Calculated properties

MgSc2N(11-20) surface (P6_3/mmc), 4.8 Å thick by r2SCAN → average nearest-neighbor distance ⟨dNN⟩ 2.325 Å, geometric slab thickness excluding atomic radii 3.201 Å, smallest interatomic separation 2.026 Å
Fr2RbSb(0001) surface (P6_3/mmc), 6.0 Å thick by r2SCAN+D3(BJ) → EA 1.4 eV
Mn2PdPtTe8 (C2/m) by PBEsol+DMFT → largest long-lived d-shell local moment in the paramagnetic state 2.876 Bohr magnetons, largest unscreened (instantaneous) d-shell local moment 3.155 Bohr magnetons
InAu2Sb (Pmma) by r2SCAN → a-axis length 5.622 Å, b-axis lattice constant 4.293 Å, c 7.626 Å, ρ 11.38 g cm⁻³, average nearest-neighbor distance ⟨dNN⟩ 2.841 Å, average distance from Sb to its 6 nearest neighbors 2.877 Å
RbLi2AcBi2(11-20) surface (P-3m1), 9.8 Å thick by PBEsol → ionisation energy 3.3 eV
MgRuRhSi (F-43m), Ga-for-Si substitution (GaSi), 1 out of 8 by HSE06 → substitution energy E_sub 1.0 eV
TiCr2O6 (P-31m) by MACE-MPA-0 (machine-learned potential) → elastic constant C44 96.51 GPa, highest Γ-point phonon frequency of the simulation cell 625.4 cm^-1, Hill-averaged Poisson ratio 0.303, polycrystalline longitudinal sound velocity 8.072 km s⁻¹, aggregate shear-wave velocity VS 4.288 km s⁻¹, Debye temperature ΘD from the average sound velocity 657.9 K
La5In3(101) surface (I4/mcm), 8.3 Å thick by PBEsol → WF 3.3 eV
α-NbPd3 by r2SCAN → a-axis length 3.901 Å, c 8.027 Å; vs experiment: a = 3.87, c = 7.96 Å (diffraction)
TbRu3B2 (P6/mmm) by PBEsol → a-axis length 5.446 Å, c 2.983 Å; vs experiment: a = 5.495 Å (hexagonal CeCo3B2 type)
monocalcium aluminate (CaAl2O4) (P2_1/m), H-for-O substitution (HO) (site 3 of 4), 1 out of 16 by HSE06 → a-axis length 5.555 Å, b-axis lattice constant 3.764 Å, c 7.156 Å, average distance from the dopant site to its 2 nearest neighbors 1.885 Å, atomic volume change ΔΩ/Ω0 1.439 %
HfZrSn2S8 (C2/m), Br-for-S substitution (BrS) (next to 1 Hf, 1 Sn and 1 Zr), 1 out of 32 by PET-OMat-S (machine-learned potential) → substitution energy E_sub -1.0 eV
Mg3YCu3, (0001) film, about 9 Å thick (on the ordered crystal's own axes) by LDA → WF 3.9 eV
Ti3Se4 (P6_3/m), Br-for-Se substitution (BrSe) (4-fold site), 1 out of 16 by r2SCAN → near-Fermi-level density of states (DOS, window half-width ≈ 0.4 eV) 0.613 states/eV per atom
Sb4STe5, P substituting for Te (site 3 of 3) in a sheet, 1 in 10 by GAM (remark: doubtful) → substitution energy E_sub 1.5 eV
Sr2CaPd3Sb4 (P-4m2), neutral Sr vacancy (VSr), 30-site supercell by LDA → near-Fermi-level density of states (DOS, window half-width ≈ 0.4 eV) 0.447 states/eV per atom
B6PAs3Sb2 (P3m1), neutral P vacancy (VP), 48-atom cell, chemical potentials of the pure elements by r2SCAN (remark: doubtful: the cell, or its vacuum, may be too small for this result) → defect formation energy 3.8 eV
CaLa4Te5 (I4/mmm), (100) surface, 9.0 Å film by HSE06 → calculated energy band gap 0.0 eV
WMoS2Se2, Br-for-Se substitution (BrSe) (next to 2 Mo and 1 W) in a sheet, 1 out of 12 by vdW-DF2 (remark: doubtful) → WF 5.0 eV
Ta5Sn(010) surface (Cmmm), 20.5 Å thick by rev-vdW-DF2 → WF 5.2 eV
Sr2Au4Zn3Ga (C222) by BEEF-vdW → near-Fermi-level density of states (DOS, window half-width ≈ 0.4 eV) 0.424 states/eV per atom
ordered BaSb0.25As0.75 (P1) by r2SCAN → average volume per atom 35 A^3/atom
AgCu8 (I4/mmm), In substituting for Ag, 1 in 5 by mBEEF → near-Fermi-level density of states (DOS, window half-width ≈ 0.4 eV) 0.284 states/eV per atom
SnGe6Se2S3Te2 (Imm2) by r2SCAN → average volume per atom 25 A^3/atom
TaMoS3Se (P3m1), Sb-for-Se substitution (SbSe) (next to 3 Ta), 1 out of 6 by rVV10 → near-Fermi-level density of states (DOS, window half-width ≈ 0.4 eV) 0.383 states/eV per atom
RaB2PbO6 (R-3), neutral H interstitial, 40-atom cell by r2SCAN+rVV10 → net spin magnetization integrated over the cell 1 Bohr magnetons, largest single-site spin moment (m_max) 0.707 Bohr magnetons
Ba2InGa3Ge4 (P-4m2) by HSE06 → near-Fermi-level density of states (DOS, window half-width ≈ 0.4 eV) 0.294 states/eV per atom
HfZrTa2Sn2 (Fmm2) by PBEsol → calculated energy band gap 0.0 eV
LiIrBi2O6 (R3), Ge-for-Bi substitution (GeBi) (site 2 of 2), 1 out of 6 by BLYP → near-Fermi-level density of states (DOS, window half-width ≈ 0.4 eV) 0.410 states/eV per atom
In4GaP2As3(100) surface (C2), 14.0 Å thick by PBEsol → EA 3.8 eV
K2Zn3O4 (C2/c), neutral O vacancy (VO) (site 1 of 2), 36-site supercell by PBEsol → calculated largest Eg near the Fermi energy 1.603 eV, calculated E_LUMO − E_HOMO 1.603 eV
MgPt4Zn2Ge (P4/mmm) by PBEsol → bulk modulus B0 182 GPa